First-principles data

According to DFT (r2SCAN), antifluorite Mg2Sn in Fm-3m (at 2 GPa) has a lowest ω_opt(Γ) (< 0 if imaginary) of 208.2 cm⁻¹.

According to PET-OMat-S (machine-learned potential), Co2Pd2Fe in R3m has a cell volume per atom of 13.0 A^3/atom.

According to DFT-PBE, Cu2Co3Ni3 in R-3m has a computed electronic band gap of 0.00 eV.

At the PET-OMat-S (machine-learned potential) level, RuNi2AgAl4 in R-3m (remark: without LO-TO splitting) shows a highest phonon wavenumber at q = 0 (without LO–TO splitting) of 317 cm⁻¹.

At the MACE-MPA-0 (machine-learned potential) level, VO2 in I4_1/amd shows a cell volume per atom of 11.6 A^3/atom. When VO2 (P21/c) is measured, the volume is 9.79 Å³/atom (diffraction).

According to HSEsol, Mg2ZrTiS6 in R3 (-3% uniaxial strain along [11-20], other dimensions held) has a computed electronic band gap of 1.79 eV.

At the DFT (r2SCAN) level, Cd2AsCl in R-3m (at a pressure of 2 GPa) shows a density of states N(E) averaged over approximately EF ± 0.2 eV of 0.178 states/eV per atom and an average vF of 5.411 10⁵ m/s.

At the DFT-PBE level, Ni5B in I4/mmm (cell parameters taken from Pd5B) shows a magnetization M of 0.28 Bohr magnetons per atom.

At the PET-OMat-S (machine-learned potential) level, Ga2Al2As3Bi in Pm ((001) plane strained biaxially by -1.5%) shows a strain energy of 4.614 meV per atom and a mean biaxial stress (tension positive) of -1.912 GPa.

At the DFT-PBEsol level, a sheet of HfSSe shows a valence band maximum below the vacuum level of 5.70 eV.

According to AM05, an isolated sheet of ordered GaSe0.5S0.5 (remark: doubtful) has a valence band maximum below the vacuum level of 5.76 eV.

At the DFT-PBE level, Cu2GaScO4 in P-3m1 (cell parameters taken from Cu2GaAlO4) shows a computed Eg^dir of 1.833 eV.

At the PBE+U level, Gd6Pt13Ga4 in Im-3m shows a maximum spin magnetic moment on a single atom of 6.910 μB.

At the HSE06@PBE level, ordered Hf0.5Zr0.5Se2 in Pc ((010) plane strained biaxially by -2%) shows a computed Eg^dir of 1.761 eV.

At the GLLB-SC level, β-quartz SiO2 ((10-10) plane strained biaxially by -0.8%) shows an average electron effective mass of 0.56 mₑ. In the lab, SiO2 (amorphous) shows an electron mass of 0.5 m_e (film, tunnelling effective mass, thermally grown thin oxide, Fowler-Nordheim tunnelling).

According to DFT-PBEsol, ordered Al1.5Ga0.5O3 in R3 has a cell parameter a of 4.835 angstrom, a lattice constant c of 13.13 angstrom, a crystal density of 4.623 g/cm³ and a mean NN distance of 1.874 angstrom.